DFT results

compound	symmetry	system	method	remark	V/N [Å3/atom]	experiment
Fe$_{2}$PtNi$_{2}$	Cm, no. 8	(001)-plane biaxial strain: +3%	PBEsol	-	12.0	-
ZrTiSe$_{4}$	P-3m1, no. 164	-	LDA	-	22.0	ZrTiSe4 (P2/m): volume = 23.13 Å³/atom (diffraction)
VRh$_{2}$Sn	I4/mmm, no. 139	(001)-plane biaxial strain: +1%	PBEsol	-	15.0	unstrained VRh2Sn (I4/mmm): volume = 15.04 Å³/atom (diffraction)
WSeTe	P-6m2, no. 187	-	rev-vdW-DF2	-	22.9	-
MnZnO2	P3m1	-0.8% uniaxial strain along [1-100]	PBEsol	not the ground state	12.5	-
TiWCo$_{3}$Al$_{3}$	R-3m, no. 166	-	PBEsol	-	12.9	-
CaSrO$_{4}$	I422, no. 97	-	optB86b-vdW	-	12.6	-
GeSi$_{2}$O$_{6}$	C2, no. 5	(001)-plane biaxial strain: +2%	PBE	-	14.1	-
B$_{2}$NSb	P-6m2, no. 187	-	LDA+SOC	-	14.5	-
In2CrO6	P-31m	-	MACE-MPA-0+D3(BJ) (machine-learned potential)	-	11.9	-
In2S3	R-3	-	CHGNet 0.3.0 (machine-learned potential)	-	23.8	In2S3 (R-3c): volume = 21.83 Å³/atom (diffraction)
Sn$_{4}$GeC$_{3}$	P-43m, no. 215	-	MACE-MPA-0 (machine-learned potential)	-	19.2	-